Calculated properties

PW91 gives ordered Mg$_{0.25}$Cd$_{0.25}$Zn$_{0.5}$O (P3m1, trigonal) (1 + 1 superlattice) a computed band gap of 0.50 eV.
DFT (r2SCAN) gives In1 Nb3 (Pm$\bar{3}$n, cubic) a computed band gap of 0.00 eV. Experiment gives it a band gap of 0 eV (a metal, no gap).
hybrid DFT (HSE06) predicts that ordered InAs$_{0.5}$Sb$_{0.5}$ (P$\bar{4}$m2, tetragonal) has a computed band gap of 0.00 eV. Experimentally, InAs0.5Sb0.5 (alloy, zinc blende, F-43m) has a band gap of 0.11 eV (film, 5 K, magneto-infrared transmission).
r²SCAN+SOC predicts that TaNbCN (Pmm2) (3 + 3 superlattice) has a computed band gap of 0.00 eV.